sphalerite ZnTe by r2SCAN+rVV10 → calculated VBM–CBM gap 1.84 eV [observed: band gap = 2.26 eV]